crystal, space group, system, measured, method, result
Au4OS, No. 215, -, -, DFT-PBE, calculated Eg^dir 0.887 eV
YNiC2, No. 38, -3% (001) biaxial strain, -, DFT-PBEsol, atomic volume 11.4 Å³/atom
PbCd4S5, No. 12, -, -, DFT (LDA), average electron effective mass 0.27 m0
ordered Ga0.5Al0.5P, No. 156, constrained to the GaAlAs2 lattice, -, DFT-PBE, incompressibility 43 GPa
Sr2HfTiO6, No. 25, "[001], [010] shear strain component = +3.6%", -, SevenNet-l3i5 (machine-learned potential), strain energy per atom 3.884 meV/atom; shearing stress (τ) 2.598 GPa
Ru2GeSi, P21, at 1.5 GPa, "RuSi0.5Ge0.5 (alloy, P213) at ambient pressure: band gap = 0.2 eV (electrical transport)", mBJ, calculated bandgap 0.20 eV
ScGaAl2O6, No. 164, -, -, MACE-MPA-0 (machine-learned potential), frequency of the lowest Γ-point optical mode (negative values denote imaginary frequencies) 110.7 cm^-1
Si7Ge4Sn3, Cm, +1.2% biaxial strain in the (010) plane, -, DFT-PBE, atomic volume 24.8 Å³/atom